Simulation summary

Within PET-MAD-S 1.6 (machine-learned potential), CuPt-ordered Ga$_2$PAs (biaxially strained by +1.5% in the (0001) plane) is found to have an atomic volume of 22.0 Å^3/atom.

Within DFT (PBEsol), hexagonal diplatinum silicide (biaxially strained by +1.2% in the (0001) plane) is found to have an atomic volume of 14.4 Å^3/atom. In experiments on unstrained Pt2Si (I4/mmm), the volume is 15.49 Å³/atom (diffraction).

Within DFT (PBEsol), Li3SbO4 (space group I4/mmm) (+1.6% biaxial strain in the (001) plane) is found to have an atomic volume of 9.3 Å^3/atom. Experimentally, unstrained Li3SbO4 (P2/c) has a volume of 9.49 Å³/atom (293 K, diffraction).

Within DFT-LDA, vanadium gallium sulfide (V$_4$GaS$_8$) (space group F$\bar{4}$3m, #216) (+2.4% strain along the [001] axis, no transverse cell relaxation) (remark: doubtful: the average over energy may be far from the value at the Fermi level itself, and can even change the other way) is found to have an electronic density of states near the Fermi level (within about 0.4 eV) of 0.501 states/eV per atom and a spin polarization near the Fermi level of -15.70 %.